compound & space group & system & method & remark & result & experiment \\
\hline
CdZnTe$_2$ & P$\bar{4}$m2 & - & GW (G0W0 from PBEsol) & - & computed E$_{gap}$ 1.59 eV & - \\
β-PdCu & - & -1.2% biaxial strain in the (001) plane & DFT (PBEsol) & - & computed E$_{gap}$ 0.00 eV & unstrained PdCu (Pm-3m): band gap = 0 eV (metallic, no gap) \\
rock-salt ScSe & Fm-3m & - & DFT (PBEsol) & - & volume per atom 19.7 Å^3/atom & volume = 20.09 Å³/atom (diffraction) \\
HgZnS$_2$ & P6$_3$mc & - & Stillinger-Weber (force field) & - & volume per atom 22.3 Å^3/atom & - \\
rock-salt SnAs & - & at 4.5 GPa & optB88-vdW & without LO-TO splitting & highest optical phonon frequency at Γ 84 cm⁻¹ & - \\
GaAlBAs$_3$ & P3m1 & +3% biaxial strain in the (11-20) plane, other dimensions held & PET-OMat-S (machine-learned potential) & - & total energy per atom referenced to zero strain 20.35 meV/atom; mean in-plane stress σ$_∥$ (positive = tensile) 4.966 GPa & - \\
Ga$_2$NP & P3m1 & - & DFT (PBEsol) & - & elastic constant C$_{33}$ 254.2 GPa; elastic constant C$_{44}$ 51.85 GPa; Poisson's ratio (Hill) 0.283; empirically predicted hardness H$_V$ 8.521 GPa; speed of sound (longitudinal, polycrystalline) 6.150 km s⁻¹; aggregate shear-wave velocity V$_S$ 3.382 km s⁻¹ & - \\
SrMg$_2$N$_2$ & P$\bar{3}$m1 & +0.8% biaxial strain in the (0001) plane & DFT (PBEsol) & - & direction-averaged hole mass m$_h$ (harmonic mean) 0.416 m₀; Voigt–Reuss–Hill shear modulus 72.57 GPa; Hill Young's modulus E$_H$ 173.3 GPa; elastic constant C$_{11}$ 186.5 GPa; elastic constant C$_{12}$ 46.02 GPa & - \\
LiBaSb & P63/mmc & - & HSE06@PBE & - & computed E$_{gap}$ 1.13 eV & - \\
rock-salt KBr & Fm$\bar{3}$m & - & DFT (PBE) & - & Poisson's ratio (Hill) 0.266; speed of sound (longitudinal, polycrystalline) 3.000 km s⁻¹; aggregate shear-wave velocity V$_S$ 1.694 km s⁻¹; Debye temperature from elastic constants 167.2 K & Poisson's ratio = 0.276 (298 K, adiabatic, Hill average of single-crystal elastic constants, ultrasonic), longitudinal speed of sound = 3.08 km/s (298 K), transverse speed of sound = 1.7 km/s (at 298 K), Debye temperature = 174 K (near absolute zero) \\
CuInS$_2$ & R$\bar{3}$m & - & MS2 & - & computed smallest valence-to-conduction band gap at the same k-point 1.610 eV & CuInS2 (chalcopyrite, I-42d): band gap = 1.5 eV (298 K) \\
cubic perovskite KMgF$_3$ & - & +2.4% biaxial strain in the (001) plane, other dimensions held & DFT (PBEsol) & - & mean in-plane stress σ$_∥$ (positive = tensile) 3.755 GPa & - \\
Na2LiF3 & Immm & - & PBE+D3(BJ) & - & volume per atom 11.0 Å^3/atom & - \\
HfNbSi2 & P4/mmm & - & optB86b-vdW & - & volume per atom 17.9 Å^3/atom & - \\
Tl$_3$TaO$_4$ & I$\bar{4}$3m & - & MACE-MPA-0 (machine-learned potential) & without LO-TO splitting & highest optical phonon frequency at Γ 770 cm⁻¹ & - \\
sphalerite ZnTe & - & - & DFT-LDA & - & computed E$_{gap}$ 1.34 eV & band gap = 2.25 eV (sphalerite, at Γ) \\